Calculated properties

With DFT (LDA), we obtain for a (100) slab of Li3 P1 S2 Se2 in P-42_1m (15.4 Å thick film) an electron affinity (EA) of 4.01 eV. Calculations on a Sn-on-Sc substitution (next to 4 As and 2 Se) in As2 Sc2 Se2 Zr1 in Pmmm (doped with 25% tin and biaxially strained by +4.5% in the (010) plane (tetragonal {001})) with DFT-PBEsol yield a lattice parameter a of 5.318 Å, a unit-cell edge length b of 5.576 Å, a cell parameter along the c axis of 5.607 Å, an average distance from the dopant site to its 6 nearest neighbors of 2.897 Å and a per-atom volume change ΔV/V0 of 0.605 %. With WC, we obtain for a neutral missing P atom (next to 4 Ga) in Ga2 In1 P2 Sb1 in P3m1 (vs. pure elements, 24 atoms/cell) (remark: doubtful: it includes the strain energy of another functional's geometry) a defect formation enthalpy ΔHf of 2.11 eV. Calculations on a (010) slab of ordered In0.75Ga0.25P in Cm (10.2 Å thick film) with MACE-MPA-0 (machine-learned potential) yield a surface formation energy of 0.58 J/m^2. Experimentally, BN (cubic, F-43m) has an electron affinity of -0.3 eV. Calculations on a free-standing 2D crystal of r-boron nitride in R3m (layer number N = 1) with r2SCAN+rVV10 yield an electron affinity (EA) of 0.86 eV. Calculations on a C-on-Si substitution (next to 2 Ni, 4 Pd and 4 Si) in Ni1 Pd1 Si2 in Pmm2 (C doping level: 12.5%) with DFT (r2SCAN) yield a lattice parameter a of 3.258 Å, a unit-cell edge length b of 3.159 Å, a cell parameter along the c axis of 4.916 Å, an average distance from the dopant site to its 10 nearest neighbors of 2.573 Å and a per-atom volume change ΔV/V0 of -1.462 %. Calculations on neutral interstitial Li in C7 Ge1 in P-43m (supercell of 32 atoms, under germanium-rich conditions) with SevenNet-0 (machine-learned potential) yield a defect formation enthalpy ΔHf of 4.51 eV. With PBEsol+D3, we obtain for a (100) slab of lanthanum aluminate in I4/mcm (8.1 Å thick film) an electron affinity (EA) of 2.38 eV. Calculations on ordered Ta0.5Nb0.5Te4 in P422 with DFT-PBEsol yield a ΔEf of -0.29 eV/atom. With DFT-PBEsol, we obtain for the (010) surface of Sc3In2N5 in Immm (6.8 Å film) a calculated band-gap energy of 1.21 eV. With vdW-DF-C09, we obtain for the (0001) surface of Ba3GaN3 in P63/m (14.2 Å film) an electron affinity (EA) of 1.77 eV. In experiments on undoped WMoS4 (alloy, P63/mmc), the band gap is 1.4 eV (photoluminescence at ambient conditions). With hybrid DFT (HSE06), we obtain for Cr substituting for Mo in WMoS4 in P-6m2 (under +3% of biaxial strain in the (0001) plane, 1 in 4) (remark: doubtful) a calculated largest gap near EF of 0.603 eV and a calculated E_LUMO − E_HOMO of 0.603 eV. With HSE06@PBE, we obtain for a neutral missing Sn atom in Br5 K1 Sn2 in I4/mcm (32-atom simulation cell) a calculated largest gap near EF of 1.749 eV and a calculated E_LUMO − E_HOMO of 1.611 eV. With MACE-MPA-0 (machine-learned potential), we obtain for NaLi3Nb4N8 in R-3m a compression modulus of 132 GPa. With LAK, we obtain for In2 P1 Te1 in R-3m a DOS within ~0.4 eV of EF of 0.209 states/eV per atom. Calculations on a (10-10) slab of wurtzite cadmium sulfide (7.3 Å thick film) with DFT-PBE yield an average nearest-neighbor distance of 2.487 Å, a film thickness (nucleus to nucleus) of 5.321 Å and a minimum atomic pair distance r_min of 2.446 Å. With PW91, we obtain for CaMn2Se4 in Fd-3m (remark: not the ground state) a DOS within ~0.4 eV of EF of 0.528 states/eV per atom, an electron spin polarization in an energy window around EF of 76.33 % and a largest on-site spin moment of 3.696 μB. Calculations on In3GaSe4 in I422 with DFT-PBEsol yield a mean atomic volume of 25.3 Å³/atom. With DFT-PBEsol, we obtain for Zr substituting for Sc (site 2 of 2) in Sc6CdIn in P-6m2 (1 in 18) (remark: doubtful: the average over energy may be far from the value at the Fermi level itself, and can even change the other way) a DOS within ~0.4 eV of EF of 1.357 states/eV per atom. With DFT (LDA), we obtain for Cd3 Ge1 In2 O8 in Cm a calculated band-gap energy of 0.31 eV. With DFT (LDA), we obtain for a Si-on-Al substitution in Al1 N4 Sc2 Y1 in P2/m (substitution level 1/4) a lattice parameter a of 5.466 Å, a unit-cell edge length b of 3.138 Å, a cell parameter along the c axis of 5.488 Å, an average distance from the dopant site to its 6 nearest neighbors of 2.079 Å and a per-atom volume change ΔV/V0 of -0.809 %. Calculations on a free-standing 2D crystal of ordered MoSe1.25S0.75 in Cm (2-layer slab) with r2SCAN+D3(BJ) yield an average nearest-neighbor distance of 2.452 Å, a thickness between the outermost atoms of 9.852 Å and an average interlayer spacing of 6.442 Å. Calculations on a (110) slab of F1 H3 Na4 in P4/mmm (7.2 Å thick film) with MACE-MPA-0 (machine-learned potential) yield a surface formation energy of 0.29 J/m^2. With DFT-PBE, we obtain for a neutral F interstitial in cubic perovskite lithium barium fluoride (40-atom simulation cell) a cell spin magnetic moment of 1 μB and a largest on-site spin moment of 0.376 μB.